CuFeGe2O6 [C2/c]; r2SCAN; calculated band gap: 0.19 eV
CuO2Rb [Cmcm]; r2SCAN+rVV10; volume: 18.9 Å³ per atom; vs measured: volume 19.50 Å³/atom (diffraction)
La2MnNiO6 [I4/m]; PBE; magnetic moment: 0.50 μB per atom; vs measured: La2MnNiO6 (P21/c): saturation moment per atom 0.42 μB (polycrystal, magnetization at 5 K)
Cu3O2Rb [C2/c]; r2SCAN; density: 4.16 g/cm³; cohesive energy: 3.78 eV/atom
CuIrF7 [C2/m]; r2SCAN; magnetic moment: 0.00 μB per atom
AuSi3Sr [I4mm]; PBE; formation energy: -0.37 eV per atom
Ni2TeO6 [P312]; r2SCAN+U; calculated least direct gap: 1.54 eV
Ga4Si7Se4 [C2]; PBE; volume: 23.0 Å³ per atom
CdHgN8P4 [P-4], species: N2; r2SCAN; energy to give off N2: 0.56 eV per molecule; mass that the first step gives off as N2: 3.4 %
sulvanite-type Cu3NbSe4; HSE06; calculated band gap: 2.16 eV; vs measured: band gap 2.14 eV (powder, optical absorption)
LaNaNiO6Rh [Cm]; r2SCAN; formation energy: -1.72 eV per atom
B4ErPd [I4/mmm]; r2SCAN; shear modulus: 113 GPa; Young's modulus: 284 GPa